Computed values

crystal & symmetry & case & functional & remark & V/N [Å3/atom] & experiment \\
\hline
tetragonal Nb2PdPt & I4/mmm, no. 139 & - & N12 & - & 15.9 & - \\
monoclinic MnTe5 & P2/m, no. 10 & - & AM05 & - & 29.9 & - \\
monoclinic ordered Si0.5Ge0.5 & Cm, no. 8 & P = 3 GPa & PBEsol & - & 20.6 & - \\
orthorhombic OY2 & Fddd, no. 70 & - & r2SCAN & - & 20.2 & - \\
monoclinic Au2CdS2SeSiTe & Cm, no. 8 & - & PBEsol & doubtful: it relaxed to a cell whose proportions differ from the given one's by over 8% & 23.4 & - \\
rhombohedral gallium(II) sulfide & R-3m, no. 166 & - & rVV10 & doubtful: it relaxed to a cell whose proportions differ from the given one's by over 8% & 22.5 & GaS (P63/mmc): volume 21.57 Å³/atom (diffraction) \\
orthorhombic ordered Sn0.25Ge0.25Si0.5O2 & Cmm2, no. 35 & - & PET-MAD-S 1.6 (machine-learned potential) & - & 9.2 & - \\
GaAl3P2Sb2 & P-4m2 & -1% uniaxial strain along [001] & r2SCAN & - & 24.4 & - \\
tetragonal CdSn4Te5 & I4/m, no. 87 & - & HSE06 & - & 31.3 & - \\
cubic Hg3PbS4 & P-43m, no. 215 & - & PET-OMAD-S (machine-learned potential) & - & 27.5 & - \\
rhombohedral ordered InAs0.4Sb0.6 & R3m, no. 160 & - & PBEsol & - & 32.0 & - \\
trigonal AuBa2 & P-3m1, no. 164 & - & vdW-DF2 & - & 53.0 & - \\
Ba3Ca5Cd2 & P1 & - & r²SCAN+D3(BJ) & - & 41.6 & - \\
tetragonal ordered Cd0.25Hg0.25Zn0.5S & P-42m, no. 111 & - & SG4 & - & 22.0 & - \\
cubic AgLi4Y & F-43m, no. 216 & - & PET-OMat-S (machine-learned potential) & - & 18.6 & - \\
tetragonal Al3Rh2Ti & P4/mmm, no. 123 & - & PET-OMat-S (machine-learned potential) & - & 14.5 & - \\